| crystal | symmetry | case | functional | result | experiment |
|---|---|---|---|---|---|
| Nb15CrMn16 | Fm-3m | no spin | DFT (r2SCAN) | mass density 8.61 g/cm³; cohesive energy per atom 4.66 eV per atom; electronic DOS g(EF) 0.456 per eV per atom | - |
| pyrite-type GeN₂ | Pa3̄ | - | G0W0 with spin-orbit coupling | computed energy band gap 3.97 eV | - |
| TiO2 | C2/m | - | DFT (r2SCAN) | computed energy band gap 2.68 eV | TiO2 (anatase, I41/amd): band gap = 3.2 eV |
| LiZn₂BO₄ | Pmn2₁ | - | DFT (r2SCAN) | heat of formation -2.08 eV per atom | - |
| Li₂AlF₅ | Cmcm | - | DFT (r2SCAN) | heat of formation -3.52 eV per atom | - |
| Ba₁₂Ru₂O₁₅(100) slab | C2/m | slab: large | RPBE | H adsorption energy (RPBE) -0.16 eV; ΔE_ads(CO) at the RPBE level -0.76 eV; difference in adsorption energy (H minus CO) calculated with the RPBE functional 0.60 eV | - |
| BaLa₂SnOS | P4/nmm | - | r2SCAN+rVV10 | volume per atom 28.7 Å³ per atom | - |
| β-In2Se3 | R-3m | - | r2SCAN+rVV10 | volume per atom 25.4 Å³ per atom | volume = 27.85 Å³/atom (diffraction) |